ordered W0.5Mo0.5S2, atomically thin sheet
functional: TPSS
VBM depth below vacuum: 5.85 eV

W2MoTe4Se2, sheet
functional: r²SCAN
VBM depth below vacuum: 5.01 eV

wurtzite AlN (P63mc), (10-10) surface, 8.1 Å film
functional: GGA-PBEsol
VBM depth below vacuum: 5.71 eV
experiment: AlN (P63mc): ionisation energy 9.5 eV (air-exposed epitaxial film, unchanged after sputter and anneal, synchrotron ARUPS)

rutile (titanium dioxide), (100) face, film 11.6 angstroms in thickness
functional: HSE06
VBM depth below vacuum: 8.65 eV
experiment: TiO2 (P42/mnm): ionisation energy 8.2 eV ((110) face)

zinc-blende GaAs (F-43m), (110) surface, 10.1 Å film
functional: PW91
VBM depth below vacuum: 4.86 eV
experiment: ionisation energy 5.47 eV ((110) face)

AlBNSb (P3m1), (11-20) surface, 5.1 Å film
functional: vdW-DF-cx
VBM depth below vacuum: 4.59 eV

cotunnite-type calcium fluoride(001) surface, film 3.5 angstroms in thickness
functional: GGA-PBEsol
VBM depth below vacuum: 9.09 eV
experiment: CaF2 (Fm-3m): ionisation energy 11.96 eV (printed as work function, counted from valence band top)

BiSbSeTe2, atomically thin sheet
functional: LDA
remark: doubtful
VBM depth below vacuum: 5.34 eV